DFT results

Crystal & Space group & measured & Theory & Remark & Result \\
\hline
ZrGeTe$_4$ & #36 & volume = 29.04 Å³/atom (150 K, diffraction) & HSEsol & - & volume per atom 29.2 Å³/atom \\
Na2IrO3 & C2/m & - & SCAN & without LO-TO splitting & highest Γ-point phonon frequency 587 1/cm \\